Computed values

Crystal & Space group & Case & Theory & Remark & Result & experiment \\
\hline
ordered K$_{0.5}$Na$_{0.5}$Br & P$\bar{3}$m1 & on the lattice of KAgBr2 & r2SCAN & - & orientationally averaged effective hole mass (harmonic average) 1.151 mₑ & - \\
W3Mo5N8 & Pmm2 & Pmm2 order with 44% unlike pairs & LDA & - & heat of formation -0.7 eV/atom & - \\
ordered In$_{0.5}$Al$_{0.5}$P & Ima2 & - & SevenNet-l3i5 (machine-learned potential) & - & heat of formation -0.4 eV/atom & - \\
InAu2As2P & P3m1 & - & PBE & - & density of electronic states g(E) within roughly 0.4 eV on either side of the Fermi level 0.608 states/eV per atom & - \\
KCu$_{2}$VSe$_{4}$ & Ama2 & -3% biaxial strain in the (100) plane, other dimensions held & PBEsol & doubtful & effective mass of electrons 2.39 mₑ & - \\
BiSbSe$_{3}$ & - & 2D sheet & TPSS & - & calculated electronic band gap 0.7 eV & - \\
Sr2TiN2I2 & I4/mmm & at 10 GPa & LDA & doubtful: the gap is so narrow that the bands may be inverted & orientationally averaged effective hole mass (harmonic average) 0.207 mₑ & - \\
SnSi$_{5}$C$_{6}$ & P3m1 & -3.6% biaxial strain in the (10-10) plane & PBEsol & - & volume 11 Å^3/atom & - \\
TiNbN$_{2}$ & P2/m & - & r2SCAN & - & volume 10 Å^3/atom & - \\
Hg2AuBi & F-43m & - & PBEsol & doubtful: the k-mesh, or the interpolation on it, may be too coarse & density of electronic states g(E) within roughly 0.2 eV on either side of the Fermi level 0.525 states/eV per atom; ⟨v$_{F}$⟩ 7.851 10⁵ m/s & - \\
Al5InWO12 & P1 & +0.5% biaxial strain in the (001) plane & PET-OMat-S (machine-learned potential) & - & strain-induced change in total energy 0.367 meV/atom; average in-plane stress (σ$_{xx}$ + σ$_{yy}$)/2 (tensile > 0) 1.164 GPa & - \\
ordered Hf$_{0.5}$Ti$_{0.5}$Si & P2$_{1}$/m & - & LAK & - & density of electronic states g(E) within roughly 0.2 eV on either side of the Fermi level 0.237 states/eV per atom & - \\
SnSi$_{2}$O$_{6}$ & C2 & -1.5% biaxial strain in the (001) plane & HSE06@PBE & - & calculated electronic band gap 5.2 eV & - \\
WNb$_{3}$ & P4/mmm & on the lattice of WMo3 & PW91 & - & density of electronic states g(E) within roughly 0.2 eV on either side of the Fermi level 0.912 states/eV per atom; ⟨v$_{F}$⟩ 6.390 10⁵ m/s & - \\
BiSbTe$_{3}$ & P3m1 & +4.5% uniaxial strain along [11-20], other dimensions held & r²SCAN+D3(BJ) & - & calculated smallest direct gap 0.280 eV & - \\
CoFe$_{3}$ & C2/m & - & MEAM (force field) & doubtful & volume 12 Å^3/atom & - \\
post-perovskite CaIrO$_{3}$ & - & +1.6% biaxial strain in the (001) plane, other dimensions held & PBEsol & - & density of electronic states g(E) within roughly 0.2 eV on either side of the Fermi level 0.562 states/eV per atom; spin polarization around the Fermi energy -10.39 %; largest local spin magnetic moment μ$_{spin}$ 0.246 μB; average in-plane stress (σ$_{xx}$ + σ$_{yy}$)/2 (tensile > 0) 6.281 GPa & - \\
Li$_{2}$CuMn$_{3}$O$_{8}$ & R3m & - & vdW-DF-cx & - & density of electronic states g(E) within roughly 0.4 eV on either side of the Fermi level 0.264 states/eV per atom; spin polarization around the Fermi energy 80.84 %; largest local spin magnetic moment μ$_{spin}$ 2.594 μB & - \\
CdHgSTe & P3m1 & -2% biaxial strain in the (0001) plane & Stillinger-Weber (force field) & - & frequency of the lowest Γ-point optical mode (negative values denote imaginary frequencies) 55.81 1/cm & - \\
Bi2O2Se & I4/mmm & -3% uniaxial strain along [001] & mBJ & - & calculated smallest direct gap 1.909 eV & - \\
WMn2Sn & Fm-3m & +2.4% biaxial strain in the (001) plane & PET-MAD-S 1.6 (machine-learned potential) & - & volume 14 Å^3/atom & unstrained WMn2Sn (Fm-3m): volume 15.75 Å³/atom (diffraction) \\
Au$_{5}$Ag & P2/m & -1.2% biaxial strain in the (001) plane & PBEsol & doubtful & strain-induced change in total energy 4.425 meV/atom & - \\
Mg$_{2}$Pb$_{3}$S$_{4}$Se & Imm2 & - & rev-vdW-DF2 & - & orientationally averaged effective hole mass (harmonic average) 0.392 mₑ & - \\
SnGeSe4 & Cmmm & - & PBE & - & density of electronic states g(E) within roughly 0.2 eV on either side of the Fermi level 0.451 states/eV per atom & - \\